## antifluorite rubidium sulfide (space group No. 225)
PBE0 results
theoretical electronic band gap: 3.9 eV

## Ag2TaNbO6 (space group R3), -1.5% biaxial strain in the (0001) plane
DFT-PBEsol results
theoretical E_g^dir: 1.649 eV

## HfMo2TiO8 (space group P2/m)
DFT-HSE06 results
total magnetic moment per atom: 0.3 μB/atom

## ordered HfS0.5Se1.5 (space group No. 156), (0001) biaxial strain, ε = -0.5%
PBE+D3(BJ) results
lowest q = 0 optical phonon frequency ν_opt (minus sign if imaginary): 23.87 cm^-1

## Tl2Ba2CuO6 (space group Cmce), -1.6% biaxial strain in the (001) plane
DFT-PBE results
density of electronic states g(E) within roughly 0.4 eV on either side of the Fermi level: 0.140 states/eV per atom
energy difference ΔE with respect to the unstrained lattice: 4.090 meV/atom

## NiCl2, sheet
TPSS results
largest atomic spin magnetic moment: 1.500 μB

## AlGa2P2Sb (space group No. 44)
DFT-PBEsol results
conduction-band effective mass: 0.16 m0

## cubic zirconia (space group No. 225)
DFT-PBE results
shear modulus (VRH average): 102.8 GPa
polycrystalline Young's modulus (Hill): 269.4 GPa
second-order elastic constant C11: 519.9 GPa
second-order elastic constant C12: 93.88 GPa
second-order elastic constant C44: 60.17 GPa
measured: Young's modulus 200 GPa (cubic, ceramic, 293 K), C11 410 GPa (cubic, single crystal, Y2O3-stabilised, 4-20 wt% Y2O3), C12 110 GPa (cubic, single crystal), C44 60 GPa (cubic, single crystal); ZrO2 (monoclinic, P21/c): shear modulus 96 GPa (polycrystal, 298 K)

## CdCaGe (space group No. 189)
DFT (LDA) results
density of electronic states g(E) within roughly 0.2 eV on either side of the Fermi level: 0.100 states/eV per atom

## ordered Na0.5Li0.5S (space group No. 156)
mBJ results
theoretical electronic band gap: 2.3 eV

## Ga2Al5As7 (space group C2), -1.5% biaxial strain in the (100) plane
GFN1-xTB (tight binding) results
energy difference ΔE with respect to the unstrained lattice: 2.909 meV/atom
⟨σ_∥⟩ (tension positive): -1.420 GPa

## gadolinium oxide (space group No. 115)
DFT-HSE06 results
total magnetic moment per atom: 2.8 μB/atom

## PtCu3Sn4 (space group P2/m)
DFT (LDA) results
density of electronic states g(E) within roughly 0.2 eV on either side of the Fermi level: 0.324 states/eV per atom

## tetragonal tin monoxide, (001) in-plane biaxial strain of +3.6%, no out-of-plane cell relaxation
PBE+D3 results
lowest q = 0 optical phonon frequency ν_opt (minus sign if imaginary): 96.47 cm^-1

## lithium hydroxide (space group No. 160), -4.5% strain along the [0001] axis, no transverse cell relaxation
DFT-PBEsol results
average nearest-neighbor distance ⟨d_NN⟩: 1.287 Å

## Al5BN6 (space group No. 156), at 10 GPa
GW (G₀W₀@PBE) results
theoretical electronic band gap: 6.2 eV

## NiPt2Rh (space group No. 156)
DFT-PBEsol results
remark: doubtful: it includes the strain energy of another functional's geometry
ΔE_f: 0.1 eV/atom

## ordered Ge1.5Sn1.5N4 (space group No. 6)
WC results
remark: doubtful
hole conductivity effective mass (directional harmonic mean): 1.624 m0

## Fe4Ni3 (space group Immm), -3.6% biaxial strain in the (001) plane
MEAM (force field) results
energy difference ΔE with respect to the unstrained lattice: 35.11 meV/atom
⟨σ_∥⟩ (tension positive): -13.93 GPa

## PdPtTi2Si4 (space group No. 6)
PET-MAD-S 1.6 (machine-learned potential) results
average volume per atom: 15 Å^3/atom

## ordered MgSe0.25Te0.75 (space group No. 156), (0001) biaxial strain, ε = +1.5%
PET-OMat-S (machine-learned potential) results
energy difference ΔE with respect to the unstrained lattice: 2.699 meV/atom
⟨σ_∥⟩ (tension positive): 0.886 GPa

## vacancy-ordered double perovskite Cs2SnCl6 (space group Fm-3m), -0.75% biaxial strain in the (001) plane
DFT-PBEsol results
energy difference ΔE with respect to the unstrained lattice: 0.228 meV/atom
⟨σ_∥⟩ (tension positive): -0.146 GPa

## InGaS2 (space group P-6m2)
WC results
hole conductivity effective mass (directional harmonic mean): 0.308 m0

## calcium nitride hydride (space group No. 164)
PBE+D3 results
average volume per atom: 16 Å^3/atom
measured: Ca2NH (Fd-3m): volume 16.28 Å³/atom (293 K, diffraction)

## Mg5Co9P7 (space group P-6), +2% uniaxial strain along [0001]
DFT-PBEsol results
mean transverse strain ε_trans: -0.585 %

## SbBPAs (space group No. 160), using the TlBPAs cell parameters
DFT-PBEsol results
average nearest-neighbor distance ⟨d_NN⟩: 2.132 Å
average nearest-neighbor distance at the 4-coordinate Sb site: 2.628 Å

## hafnium trisulfide (space group No. 11), (001) in-plane biaxial strain of +4.5%, no out-of-plane cell relaxation
PBE+D3(BJ) results
remark: doubtful
static dielectric constant: 11

## bct tin (space group No. 139)
PET-OMat-S (machine-learned potential) results
second-order elastic constant C11: 52.20 GPa
second-order elastic constant C12: 57.70 GPa
second-order elastic constant C13: 34.93 GPa
second-order elastic constant C33: 57.16 GPa
second-order elastic constant C44: 6.18 GPa

## Al2GaAs3 (space group I-4m2), +1% biaxial strain in the (110) plane
SevenNet-l3i5 (machine-learned potential) results
energy difference ΔE with respect to the unstrained lattice: 1.280 meV/atom
⟨σ_∥⟩ (tension positive): 0.862 GPa

## InCuCl4 (space group No. 65), at 6 GPa
DFT-PBEsol results
theoretical E_g^dir: 0.402 eV

## Li2ThN2 (space group P-3), at 6 GPa
r2SCAN+rVV10 results
average volume per atom: 12 Å^3/atom
measured: Li2ThN2 (P-3) at ambient pressure: volume 13.11 Å³/atom (diffraction)

## SnBaCs2Br5Cl (space group No. 38)
DFT-PBEsol results
ΔE_f: -1.7 eV/atom